Computed values

cubic PbTiO3 (Pm-3m), started as Pm-3m by PBE -> V/N 12.5 A^3/atom; vs lab value: PbTiO3 (P4mm): volume = 12.66 Å³/atom (90 K, diffraction)
W2S3Se, sheet, +3% biaxial strain in its plane by PBEsol (remark: doubtful) -> electron affinity (EA) 4.03 eV
Ba₂CrO₄ (Pnma) by PBE+U -> V/N 17.5 A^3/atom; vs lab value: Ba2CrO4 (Pna21): volume = 16.76 Å³/atom (diffraction)
perovskite-type Mn4C (Pm-3m) by optB86b-vdW (remark: doubtful) -> N(E) within ~0.2 eV of E_F 0.810 states/eV per atom, largest local magnetic moment (spin contribution) 3.159 μ_B
Hf₃S₄Se₂ (P3m1) by vdW-DF-cx -> V/N 22.6 A^3/atom
ordered InP₀.₄As₀.₄Sb₀.₂ (Imm2), (001) in-plane biaxial strain of +1.5% by PET-OMAD-S+D3(BJ) (machine-learned potential) -> V/N 27.6 A^3/atom
HfSnSi2O8 (P2) by SevenNet-l3i5 (machine-learned potential) -> enthalpy of formation -2.44 eV per atom
NbSSe (R3m), in the MoSSe lattice by optB88-vdW -> B_0 60 GPa
HfZrTi2O8 (P422), -4.5% uniaxial strain along [110] by r2SCAN (remark: doubtful) -> electron effective mass m* 3.52 m0
tetragonal TaRu by PBE -> lattice parameter a 3.059 Å, cell length c 3.418 Å, crystallographic density D_x 14.64 g/cc, average nearest-neighbor distance ⟨d_NN⟩ 2.757 Å, minimum distance from Ta to its nearest neighbors 2.757 Å, d_max from Ta to its first coordination shell 3.418 Å; vs lab value: a = 3.02, c = 3.37 Å (diffraction), density = 14.83 g/cm³ (L1_0)
rutile SnO2 (P42/mnm), +1.5% biaxial strain in the (110) plane by PBEsol -> electron effective mass m* 0.16 m0; vs lab value: unstrained SnO2 (P42/mnm): electron mass = 0.3 m_e (density-of-states)
Zn3PBi (Pmm2), +1.6% biaxial strain in the (001) plane by PBEsol -> lattice parameter a 3.958 Å, lattice constant b 4.264 Å, cell length c 6.451 Å, crystallographic density D_x 6.650 g/cc, average nearest-neighbor distance ⟨d_NN⟩ 2.518 Å, minimum distance from P to its nearest neighbors 2.420 Å
ordered SnS₀.₅Se₀.₂₅Te₀.₂₅ (I4̄m2) by MACE-MPA-0 (machine-learned potential) (remark: without LO-TO splitting) -> maximum zone-center phonon frequency (no LO-TO splitting) 172 1/cm
LiAsNF (R3m) by LDA (remark: doubtful: it includes the strain energy of another functional's geometry) -> enthalpy of formation -1.31 eV per atom
ordered Zr₀.₅Ti₀.₅SnS₄, sheet, under an in-plane biaxial strain of -1.5% by HSE06 -> IP 6.96 eV
Ba₄Y₂ScGaSe₁₀ (Cm) by PET-OMat-S (machine-learned potential) -> enthalpy of formation -1.78 eV per atom
Sc4InN5 (Immm), -0.8% biaxial strain in the (010) plane by PBE -> electron effective mass m* 0.31 m0
Lu₂CrMn₃ (Cmcm) by PBE -> lattice parameter a 5.308 Å, lattice constant b 9.011 Å, cell length c 8.102 Å
calcite-type nickelous carbonate by PBE (remark: not the ground state) -> largest local magnetic moment (spin contribution) 1.642 μ_B; vs lab value: ordered moment = 1.9 μB (for Ni, at 4.5 K, by neutron diffraction, on a powder)
wurtzite gallium monophosphide (P6₃mc), (101̄0) biaxial strain, ε_∥ = +2%, ε_⊥ = 0 by PBEsol -> energy difference ΔE with respect to the unstrained lattice 9.523 meV atom⁻¹, average in-plane normal stress (+ tensile, − compressive) 3.843 GPa
LiSbS2 (R-3m) by PBE+D3 -> enthalpy of formation -0.75 eV per atom
Ni₃Ga₂Sb₂ (C2/m) by PET-OMat-S (machine-learned potential) -> V/N 17.0 A^3/atom
CdMg5S3Te3 (P3m1) by LDA -> enthalpy of formation -1.04 eV per atom
titanium(IV) oxide-B by PET-OMat-S (machine-learned potential) -> V/N 12.2 A^3/atom; vs lab value: TiO2 (P42/mnm): volume = 10.39 Å³/atom (300 K, diffraction)